Calculated properties

vanadium molybdenum niobium selenide VMo₂NbSe₈ [P6̄m2], phosphorus dopant on a selenium site (P_{Se}) (site 4 of 4), substituted fraction x = 1/24 | r²SCAN+D3(BJ) | largest on-site spin moment 1.133 μ_B
magnesium iron aluminum oxide MgFeAlO₄ [Imma] | WC | largest on-site spin moment 3.853 μ_B
iron oxide Fe₅O₈ [C2/m], (100) surface, 9.5-Å-thick slab | HSE06 | largest on-site spin moment 4.182 μ_B
barium cobalt nitride Ba₂CoN₂ [I4/mmm], (001) surface, 6.3-Å-thick slab | r2SCAN | largest on-site spin moment 2.144 μ_B
NaGdSe2 [R-3m] | PBEsol+D3(BJ)+U+SOC | largest on-site spin moment 6.836 μ_B | magnitude of the largest atomic orbital magnetic moment 0.007 μ_B
strontium iron niobate (Sr₂FeNbO₆) [P2₁/c] | PBEsol (remark: not the ground state) | largest on-site spin moment 3.897 μ_B
strontium manganese tin oxide Sr₂Mn₂SnO₈ [C2/m], (110) surface, 10.4-Å-thick slab | PBEsol | largest on-site spin moment 2.495 μ_B
HoAu2 [I4/mmm] | PBEsol+U | largest on-site spin moment 3.965 μ_B [measured: ordered moment = 6.4 μB (for Ho, neutron powder diffraction)]
Fe-Ga-Al compound FeGaAl [I4mm], (110) surface, 10.7-Å-thick slab | HSE06 | largest on-site spin moment 2.698 μ_B
cesium potassium chromium telluride Cs₂KCr₃Te₆ [C2/m] | WC | largest on-site spin moment 2.945 μ_B
I1 O1 Pu1 [P4/nmm] | rev-vdW-DF2+SOC | largest on-site spin moment 4.611 μ_B | magnitude of the largest atomic orbital magnetic moment 2.995 μ_B
titanium vanadium oxide TiVO₄ [Pmma] | HISS | largest on-site spin moment 0.871 μ_B
magnesium manganese chloride MgMn₂Cl₆ [C2/m], 2D form, 2 layers thick | LDA (remark: not the ground state) | largest on-site spin moment 4.781 μ_B
Mn-Co-Al compound Mn₂CoAl [F4̄3m] | r²SCAN+rVV10 | largest on-site spin moment 3.665 μ_B
Tl2MnCl2Br4 [I4/mmm], neutral Cl interstitial, 36-atom cell | TASK | largest on-site spin moment 3.542 μ_B
zinc molybdenum oxide Zn₃Mo₂O₉ [P2₁/m], iridium dopant on a zinc site (Ir_{Zn}) (site 2 of 3), substituted fraction x = 1/6 | PBEsol (remark: doubtful: two programs disagree under PBEsol) | largest on-site spin moment 0.686 μ_B
barium osmium fluoride BaOsF₆ [R3̄], (112̄0) surface, 11.2-Å-thick slab | AM05 | largest on-site spin moment 1.454 μ_B
cubic rubidium nickel trifluoride [Pm3̄m] | AM05 | largest on-site spin moment 1.477 μ_B
barium manganese nitride Ba₃MnN₃ [P6₃/m], calcium dopant on a barium site (Ca_{Ba}), substituted fraction x = 1/12 | HSE06 | largest on-site spin moment 1.826 μ_B
iron rhodium selenide FeRh₂Se₄ [P1̄] | r2SCAN | largest on-site spin moment 3.297 μ_B
Ruddlesden-Popper Sr2TiO4 [I4/mmm], Mo substituting for Ti, 1 in 5 | HSE06 (remark: doubtful: differences from other cells or methods may come from unequal k-meshes, smearings or other settings) | largest on-site spin moment 1.509 μ_B
lanthanum tungsten oxide La₂WO₆ [P2₁/c], neutral lanthanum monovacancy (V_{La}), periodic cell with 36 atoms | PBEsol | largest on-site spin moment 0.548 μ_B
Fe-Pd-Zn compound FePd₂Zn, (110)-oriented film, around 8 angstroms thick, outermost zinc swapped out for indium | vdW-DF-cx | largest on-site spin moment 3.176 μ_B
potassium vanadium bromide K₂VBr₆ [C2/m], (001) surface, 17.8-Å-thick slab | r2SCAN | largest on-site spin moment 1.086 μ_B